First-principles data

r2SCAN gives Pt$_4$Cu [#166] a volume of 14.6 Å³/atom.
r2SCAN+rVV10 predicts that Y$_4$C$_2$Se [#166] has a spectral reflectance R(λ) at 450 nm of 35 %, a spectral reflectance R(λ) at 550 nm of 31 %, a spectral reflectance R(λ) at 633 nm of 32 % and a spectral reflectance R(λ) at 650 nm of 32 %.
r2SCAN gives CaScPt [#62] a plasma frequency ω$_p$ of 2.28 eV, a root-mean-square Fermi velocity of 2.31 ×10⁵ m/s, a bulk resistivity × electron mean free path of 23.9 ×10⁻¹⁶ Ω m², a minimum plasma energy ħω_p of 1.92 eV, a maximum plasma frequency of 2.46 eV and a ρλ product along the best axis of 21.3 ×10⁻¹⁶ Ω m².
r2SCAN predicts that LaCuGa3 [I-4m2] has a volume of 19.0 Å³/atom. In the lab, LaCuGa3 (I4mm) shows a volume of 19.17 Å³/atom (293 K, diffraction).
r2SCAN+rVV10 gives Ti$_4$GeTe$_8$ [#160] a magnetic moment of 0.00 μB per atom.
r2SCAN predicts that Hf$_7$ZrO$_{16}$ [#1] has a bulk modulus B of 220 GPa.
r2SCAN+rVV10 shifted to the HSE06 gap predicts that C8H7F3O6PbS [P-1] has a long-wavelength index of refraction of 1.81, an electronic contribution to the dielectric constant of 3.26, a n at 589 nm of 1.89, a long-wavelength refractive-index anisotropy of 0.425, an optical anisotropy Δn (589 nm) of 0.542 and an Abbe value of 11.
r2SCAN gives PrMo6Se8 [R-3] a density of states at the Fermi level of 0.56 per eV per atom.
r2SCAN predicts that Ca$_2$Ag$_3$Au$_4$ [#69] has an E$_f$ of -0.45 eV per atom.
r2SCAN gives VFeRuIr [#47] a maximum local spin magnetic moment μ$_{spin}$ within a sphere of 2.90 μB.
r2SCAN gives La$_3$RuCu [#2] an E$_f$ of -0.20 eV per atom.
r2SCAN predicts that AuSc$_4$SeS$_2$ [#10] has an ε$_2$^inter(3 eV) of 3.4 and an ε$_2$^inter(5 eV) of 7.5.